Computed values

DFT-PBE run on Ba₂Fe₂OS₂F₂ (I4/mmm), -2.4% uniaxial strain along [001] (remark: doubtful: the average over energy may be far from the value at the Fermi level itself, and can even change the other way) finished: DOS near E_F (about ±0.2 eV) = 0.315 states/eV per atom, DOS spin polarization near E_F = -48.43 %
DFT-PBEsol run on ZrTi₂FeNi₂ (P2₁/m), +2% biaxial strain in the (001) plane finished: length of lattice vector a = 3.055 angstrom, b lattice parameter = 4.184 angstrom, lattice parameter c = 13.38 angstrom, calculated density = 7.014 g/cm3, average nearest-neighbour interatomic distance = 2.478 angstrom, shortest Fe nearest-neighbour distance = 2.504 angstrom
DFT-PBEsol run on GaVSe4 (Cmmm) finished: mean atomic volume = 21.5 Å3/atom
PET-MAD-S 1.6 (machine-learned potential) run on Pd₂Pb₃ (P3̄m1) finished: mean atomic volume = 24.0 Å3/atom
DFT-r2SCAN run on KSrCO3F (P-6m2) finished: lowest ω_opt(Γ) (< 0 if imaginary) = 65.83 cm^-1, mean electronic dielectric constant ε_∞ = 2.249, directionally averaged long-wavelength refractive index = 1.500, birefringence (n_e − n_o) = -0.109; vs experiment: size of the birefringence = 0.1049 (at 1064 nm, refractive indices measured at five wavelengths)
DFT-PBE run on Ge3Si (R3m), -1.2% biaxial strain in the (11-20) plane finished: theoretical electronic band gap = 0.20 eV
DFT-PBE run on argutite (germanium dioxide), +3% biaxial strain in the (001) plane (remark: doubtful) finished: static ε_r = 21.7; vs experiment: unstrained GeO2 (P42/mnm): static permittivity = 14.5 (single crystal, in the basal plane, infrared reflectance)
DFT-PBEsol run on Pt₄AlTlP₃I₃ (P3m1), -1.5% uniaxial strain along [0001] finished: mean atomic volume = 21.3 Å3/atom
GFN1-xTB (tight binding) run on rutile titanium dioxide (P4₂/mnm), +1.5% uniaxial strain along [110] finished: energy relative to the unstrained structure = 1.485 meV atom⁻¹, σ (uniaxial, tension positive) = 3.377 GPa
PBE+D3(BJ) run on PbSiCl6 (C2), +2.4% uniaxial strain along [100], other dimensions held finished: hole effective mass (harmonic mean over directions) = 2.442 mₑ, energy relative to the unstrained structure = 0.950 meV atom⁻¹, σ (uniaxial, tension positive) = 0.622 GPa
DFT-PBE run on In₂AlNP₂ (P3m1) finished: Voigt–Reuss–Hill shear modulus = 37.39 GPa, modulus of elasticity (Hill average) = 96.76 GPa, single-crystal elastic constant C11 = 132.8 GPa, single-crystal elastic constant C12 = 52.13 GPa, single-crystal elastic constant C13 = 44.76 GPa, single-crystal elastic constant C33 = 156.5 GPa
LAK run on silicon carbide (P6̄m2) finished: DOS near E_F (about ±0.2 eV) = 0.256 states/eV per atom, average v_F = 11.67 10⁵ m/s
DFT-PBEsol run on PtCdS₂ (P4/mmm) finished: ΔE_f = -0.20 eV/atom
vdW-DF-cx run on Ta₂VMn (P2/m), +2% biaxial strain in the (001) plane, other dimensions held finished: theoretical electronic band gap = 0.00 eV
rSCAN run on ordered TaWSe₂.₅Te₁.₅ (P3m1) finished: DOS near E_F (about ±0.4 eV) = 0.375 states/eV per atom
DFT (LDA) run on Sc₅N₄P (C2/m), -1.5% uniaxial strain along [010] finished: DOS near E_F (about ±0.2 eV) = 0.086 states/eV per atom
DFT-PBE run on SnTi₅N₈ (R3̄m), on the lattice of SnGe5N8 finished: hole effective mass (harmonic mean over directions) = 0.573 mₑ
PET-OMAD-S (machine-learned potential) run on PtCu₅ (Cmmm), -1% uniaxial strain along [001] finished: mean atomic volume = 12.0 Å3/atom
SevenNet-l3i5 (machine-learned potential) run on ordered Mg₀.₃₇₅Zn₀.₆₂₅O (Pm), Pm order with 42% unlike pairs finished: ΔE_f = -1.89 eV/atom
DFT-PBEsol run on PbTiO3 (Amm2), on the lattice of BaTiO3 finished: mean electronic dielectric constant ε_∞ = 7.329, directionally averaged long-wavelength refractive index = 2.707; vs experiment: unstrained PbTiO3 (P4mm): electronic permittivity = 6.25; unstrained PbTiO3 (tetragonal, P4mm): refractive index = 2.75 (at 589 nm)
PBE+D4 run on ordered CdS₀.₆Se₀.₄ (R3m), -0.75% uniaxial strain along [0001] finished: electron effective mass m* = 0.09 mₑ
DFT-PBE run on Y₂AgGa (P4/mmm) finished: Debye temperature from elastic constants = 261.7 K
DFT-r2SCAN run on cubic potassium niobate finished: mean atomic volume = 12.8 Å3/atom; vs experiment: KNbO3 (P4mm): volume = 12.98 Å³/atom (diffraction)
optB88-vdW run on ordered NaCl₀.₈Br₀.₂ (R3̄m), -1.5% biaxial strain in the (0001) plane finished: mean atomic volume = 22.7 Å3/atom
DFT-r2SCAN run on Co3PtSi4 (R3) (remark: doubtful: it includes the strain energy of another functional's geometry) finished: ΔE_f = -0.41 eV/atom
SCAN run on CaCu₂PbSe₄ (I4̄) finished: theoretical electronic band gap = 0.00 eV
r²SCAN+rVV10 run on Si₃C₂ (Imm2) finished: theoretical electronic band gap = 0.00 eV
bond-order (force field) run on sphalerite-type cadmium selenide, +2% biaxial strain in the (001) plane finished: mean atomic volume = 28.0 Å3/atom; vs experiment: unstrained CdSe (P63mc): volume = 28.05 Å³/atom (diffraction)
PET-MAD-S 1.6 (machine-learned potential) run on ordered Cd₀.₂Zn₀.₈Se (I4̄m2) finished: ΔE_f = -0.84 eV/atom
DFT-PBE run on GeSi2O6 (C2), +1% biaxial strain in the (001) plane finished: length of lattice vector a = 8.895 angstrom, b lattice parameter = 5.055 angstrom, lattice parameter c = 5.552 angstrom, calculated density = 2.991 g/cm3, average nearest-neighbour interatomic distance = 1.645 angstrom, shortest Ge nearest-neighbour distance = 1.753 angstrom
PBE+D2 run on Nb2O5 (P2/m) (remark: doubtful: it includes the strain energy of another functional's geometry) finished: total-energy difference E − E_I4/mmm = -146.5 meV atom⁻¹
GFN1-xTB (tight binding) run on ordered Ge₀.₁₂₅Si₀.₈₇₅ (P4̄3m), -1.5% biaxial strain in the (001) plane finished: theoretical electronic band gap = 0.17 eV